Computed values

In the lab, Sr2CaMoO6 (P21/c) at ambient pressure shows a volume of 13.79 Å³/atom (diffraction). Calculations on strontium calcium molybdenum oxide (Sr$_2$CaMoO$_6$) [Fm$\bar{3}$m] (4.5 GPa) with r2SCAN yield a volume of 13.7 Å³/atom.

Calculations on cubic SnTiO3 [Pm-3m] with PBEsol yield a volume of 11.9 Å³/atom.

Calculations on L10 TiGa (biaxial ε$_∥$ = +2.4%, (001) plane) with PBEsol yield a volume of 15.4 Å³/atom.

Measurements on unstrained LuBO3 (R-3c) find a volume of 11.31 Å³/atom (diffraction). With PBE+D3(BJ), we obtain for calcite lutetium borate (biaxial ε$_∥$ = -2%, (0001) plane) a volume of 11.2 Å³/atom.